Computed values

* HfZr2N4 in Pnma: r2SCAN meta-GGA bulk modulus B 223 GPa
* CaAuBi in P63mc: r²SCAN+rVV10 mean atomic volume 25.7 Å³/atom; vs expt.: CaAuBi (F-43m): volume = 26.80 Å³/atom (diffraction)